Computed values

When ordered AlP0.8As0.2 in #82 (-2.4% uniaxial strain along [001]) is calculated with PBE+D3(BJ), the volume is 20.6 Å³ per atom.
We ran r²SCAN on Sc3Ta2N3O4 in #119 and found that its volume is 12.4 Å³ per atom.
We ran PBEsol on ordered PtGe0.25Si0.75 in #26 and found that its volume is 15.2 Å³ per atom.
We ran LDA on cadmium metastannate (CdSnO3) in #12 and found that its volume is 13.5 Å³ per atom.
When ordered Cd0.2Hg0.8Se in #119 is calculated with PBE, the volume is 30.6 Å³ per atom.
When CuGaF4 (copper gallium fluoride) in #65 is calculated with PBE+D3(BJ), the volume is 12.7 Å³ per atom.
Measurements on Li2S (Fm-3m) find a volume of 15.62 Å³/atom (diffraction). When Li2S in Fm-3m is calculated with LDA, the volume is 14.4 Å³ per atom.
We ran PBE on lithium metaarsenite (LiAsO2) in #166 and found that its volume is 10.9 Å³ per atom.
When SrSnZr2O6 in P4/mmm is calculated with PBE, the volume is 14.5 Å³ per atom.
When Ba3SnTi2O9 (barium tin titanium oxide) in #123 (-0.5% biaxial strain in the (100) plane) is calculated with r²SCAN+D3(BJ)-ATM, the volume is 13.0 Å³ per atom.
We ran LDA on BiNbBr8 (bismuth niobium bromide) in #12 (-1.5% biaxial strain in the (001) plane) and found that its volume is 27.5 Å³ per atom.
When ordered Sn0.3Ge0.3Si0.4 in #44 (-0.75% biaxial strain in the (001) plane) is calculated with MACE-MPA-0 (machine-learned potential), the volume is 25.0 Å³ per atom.
In experiments on unstrained CuAsS (Pnma), the volume is 19.35 Å³/atom (298 K, diffraction). We ran PBE on lautite (CuAsS) (-1% biaxial strain in the (010) plane) and found that its volume is 19.8 Å³ per atom.
When FeMnSbO6 in #102 is calculated with PBE+U, the volume is 10.9 Å³ per atom.
When B2AsSb in #156 (-2.4% biaxial strain in the (0001) plane) is calculated with PBEsol, the volume is 15.1 Å³ per atom.
We ran rev-vdW-DF2 on Ge2V2Te5 in P-3m1 and found that its volume is 25.8 Å³ per atom.
When intermetallic PdPtNi6 in #123 is calculated with PBEsol, the volume is 11.6 Å³ per atom.
When titanium orthosilicate (TiSiO4) in #31 is calculated with rigid-ion Morse (force field), the volume is 9.4 Å³ per atom.
Experimentally, unstrained Li2MnF6 (P-3m1) has a volume of 10.44 Å³/atom (diffraction). When lithium hexafluoromanganate(IV) (Li2MnF6) in #163 (+3% uniaxial strain along [0001]) is calculated with MACE-MPA-0 (machine-learned potential), the volume is 11.3 Å³ per atom.
When intermetallic TiTaRu2 in #225 is calculated with r²SCAN, the volume is 15.1 Å³ per atom.
We ran PET-OMat-S (machine-learned potential) on ordered EuCd0.5Zn0.5 in #123 (at 3 GPa) and found that its volume is 26.2 Å³ per atom.
We ran r²SCAN on In2AlP2Sb in #119 and found that its volume is 26.5 Å³ per atom.
When InGa2P3 (indium gallium phosphide) in #156 is calculated with SevenNet-0 (machine-learned potential), the volume is 22.6 Å³ per atom.
When unstrained RbNbO3 (Amm2) is measured, the volume is 13.63 Å³/atom (300 K, diffraction). When perovskite-type RbNbO3 in Amm2 (-4.5% biaxial strain in the (001) plane) is calculated with PBE, the volume is 13.7 Å³ per atom.
We ran LDA on BaTaO3 in Pm-3m (+2% biaxial strain in the (111) plane) and found that its volume is 13.5 Å³ per atom.
When HfTi3AlN3 (hafnium titanium aluminum nitride) in #187 (+2% uniaxial strain along [11-20]) is calculated with PET-OMat-S (machine-learned potential), the volume is 12.2 Å³ per atom.
We ran r²SCAN on CsKAgLaCl6 in #216 and found that its volume is 32.5 Å³ per atom.
When ordered Hg0.5Zn0.5S in #8 (-1.5% biaxial strain in the (010) plane) is calculated with Stillinger-Weber (force field), the volume is 22.0 Å³ per atom.
As measured, LaAlO3 (Pm-3m) has a volume of 11.08 Å³/atom (diffraction). When cubic lanthanum aluminium oxide is calculated with PBEsol, the volume is 10.7 Å³ per atom.
When ordered In0.25Al0.75N in #8 (+0.5% uniaxial strain along [001]) is calculated with PBEsol, the volume is 11.7 Å³ per atom.
We ran PBE on intermetallic Fe5Mn3Pt2 in #166 and found that its volume is 12.5 Å³ per atom.
When Zn2STe in P3m1 (P3m1 order with 38% unlike pairs) is calculated with Stillinger-Weber (force field), the volume is 24.2 Å³ per atom.